Calculated properties

r2SCAN run on calcium ruthenium hydride Ca2RuH6 [Fm-3m] finished: volume = 10.3 Å³ per atom
r2SCAN run on Pt3Ga2Al4 [I4/mmm] finished: volume = 17.2 Å³ per atom
r2SCAN run on Zr-Ir compound ZrIr2 [Pnma] finished: volume = 16.3 Å³ per atom [expt.: ZrIr2 (Fd-3m): volume 16.61 Å³/atom (diffraction)]
HSE06+D3 run on thallium copper gallium oxide TlCuGa2O4 [C2] finished: volume = 14.1 Å³ per atom
r2SCAN+rVV10 run on cesium potassium zirconium oxide CsKZrO3 [C2/m] finished: volume = 17.0 Å³ per atom
r2SCAN run on La3BiO4I4 [P4mm] finished: volume = 27.2 Å³ per atom
r2SCAN+rVV10 run on copper scandium sulfide CuScS2 [P3m1] finished: volume = 17.9 Å³ per atom [expt.: volume 18.40 Å³/atom (diffraction)]
PBE run on Ba-Y-In compound BaY3In4 [P4/mmm] finished: volume = 29.3 Å³ per atom
r2SCAN run on beryllium molybdenum oxide BeMoO4 [I-4] finished: volume = 19.2 Å³ per atom
r2SCAN+rVV10 run on sodium cadmium chloride Na2CdCl4 [Pbam] finished: volume = 23.0 Å³ per atom
r2SCAN run on Li4O(OH)2 [I4/mmm] finished: volume = 8.3 Å³ per atom
r2SCAN run on Mg-Ni-Rh-Sn compound Mg2NiRh2Sn4 [P-3m1] finished: volume = 20.3 Å³ per atom